First-principles data

We ran r2SCAN on AuGeSe (space group Pca21) and found that its shear modulus of elasticity is 24.4 GPa, its Young's modulus of elasticity is 66.7 GPa, its Poisson's ratio is 0.37, its mass per unit volume is 9.14 g/cm^3, its bulk modulus of elasticity is 84.1 GPa and its universal anisotropy index A^U is 0.16.

We ran r2SCAN on Ba3Cu2Si4 (space group C2/m) and found that its shear modulus of elasticity is 33.4 GPa, its Young's modulus of elasticity is 83.6 GPa, its Poisson's ratio is 0.25, its mass per unit volume is 4.76 g/cm^3, its bulk modulus of elasticity is 55.9 GPa and its universal anisotropy index A^U is 0.09.

When TaCoRhIr (space group Pmmm) is calculated with r2SCAN, the shear modulus of elasticity is 141 GPa, the Young's modulus of elasticity is 360 GPa, the Poisson's ratio is 0.27, the mass per unit volume is 15.9 g/cm^3, the bulk modulus of elasticity is 263 GPa and the universal anisotropy index A^U is 0.72.

When ScIn2Se4 (space group R-3m) is calculated with r2SCAN+rVV10, the shear modulus of elasticity is 8.0 GPa, the Young's modulus of elasticity is 22.2 GPa, the Poisson's ratio is 0.40, the mass per unit volume is 5.12 g/cm^3, the bulk modulus of elasticity is 35.2 GPa and the universal anisotropy index A^U is 13.

When TbPdZn (space group P-62m) is calculated with r2SCAN, the shear modulus of elasticity is 26.9 GPa, the Young's modulus of elasticity is 74.0 GPa, the Poisson's ratio is 0.37, the mass per unit volume is 9.40 g/cm^3, the bulk modulus of elasticity is 96.9 GPa and the universal anisotropy index A^U is 0.23.

When CrRh3 (space group Pm-3m) is calculated with r2SCAN, the shear modulus of elasticity is 142 GPa, the Young's modulus of elasticity is 357 GPa, the Poisson's ratio is 0.25, the mass per unit volume is 11.1 g/cm^3, the bulk modulus of elasticity is 241 GPa and the universal anisotropy index A^U is 0.44.

We ran r2SCAN on ZnSe (zinc selenide) (space group R3m) and found that its shear modulus of elasticity is 29.6 GPa, its Young's modulus of elasticity is 77.1 GPa, its Poisson's ratio is 0.30, its mass per unit volume is 5.27 g/cm^3, its bulk modulus of elasticity is 65.0 GPa and its universal anisotropy index A^U is 0.22. Measurements on ZnSe (F-43m) find a shear modulus of 29.1 GPa, a Young's modulus of 70.3 GPa (polycrystal, CVD), a Poisson's ratio of 0.29 and a density of 5.266 g/cm³. Measurements on ZnSe (zincblende, F-43m) find a bulk modulus of 62 GPa (ultrasonic).

When LaPd4Bi4 (space group I4/m) is calculated with r2SCAN+rVV10, the shear modulus of elasticity is 20.1 GPa, the Young's modulus of elasticity is 54.9 GPa, the Poisson's ratio is 0.36, the mass per unit volume is 10.4 g/cm^3, the bulk modulus of elasticity is 65.6 GPa and the universal anisotropy index A^U is 0.59.

When ScAgZn2 (space group Fm-3m) is calculated with r2SCAN, the shear modulus of elasticity is 41.3 GPa, the Young's modulus of elasticity is 108 GPa, the Poisson's ratio is 0.31, the mass per unit volume is 7.19 g/cm^3, the bulk modulus of elasticity is 96.0 GPa and the universal anisotropy index A^U is 2.6.

We ran r2SCAN on Ho3CrB7 (space group Cmcm) and found that its shear modulus of elasticity is 158 GPa, its Young's modulus of elasticity is 363 GPa, its Poisson's ratio is 0.15, its mass per unit volume is 8.24 g/cm^3, its bulk modulus of elasticity is 172 GPa and its universal anisotropy index A^U is 0.06.

When CoRhAl2 (space group Fm-3m) is calculated with r2SCAN, the shear modulus of elasticity is 102 GPa, the Young's modulus of elasticity is 259 GPa, the Poisson's ratio is 0.27, the mass per unit volume is 7.19 g/cm^3, the bulk modulus of elasticity is 187 GPa and the universal anisotropy index A^U is 0.51.

We ran r2SCAN+U on Mg2InMoO6 (space group P1) and found that its shear modulus of elasticity is 77.8 GPa, its Young's modulus of elasticity is 201 GPa, its Poisson's ratio is 0.29, its mass per unit volume is 5.31 g/cm^3, its bulk modulus of elasticity is 162 GPa and its universal anisotropy index A^U is 0.12.

When LiCu2BP2O8(OH)2 (space group C2/c) is calculated with r2SCAN, the shear modulus of elasticity is 48.0 GPa, the Young's modulus of elasticity is 116 GPa, the Poisson's ratio is 0.21, the mass per unit volume is 3.52 g/cm^3, the bulk modulus of elasticity is 62.4 GPa and the universal anisotropy index A^U is 0.59. When LiCu2BP2O8(OH)2 (monoclinic) is measured, the density is 3.528 g/cm³ (single crystal, X-ray density).

When Ni2TiGe (space group P6_3/mmc) is calculated with r2SCAN, the shear modulus of elasticity is 87.3 GPa, the Young's modulus of elasticity is 226 GPa, the Poisson's ratio is 0.30, the mass per unit volume is 7.65 g/cm^3, the bulk modulus of elasticity is 186 GPa and the universal anisotropy index A^U is 0.14.

We ran r2SCAN on Y4Ir7Sn6 (space group Im-3m) and found that its shear modulus of elasticity is 89.3 GPa, its Young's modulus of elasticity is 224 GPa, its Poisson's ratio is 0.25, its mass per unit volume is 12 g/cm^3, its bulk modulus of elasticity is 151 GPa and its universal anisotropy index A^U is 0.00.

We ran r2SCAN on Mg3Pt2Ga4 (space group C2/m) and found that its shear modulus of elasticity is 41.1 GPa, its Young's modulus of elasticity is 108 GPa, its Poisson's ratio is 0.32, its mass per unit volume is 8.16 g/cm^3, its bulk modulus of elasticity is 98.3 GPa and its universal anisotropy index A^U is 1.2.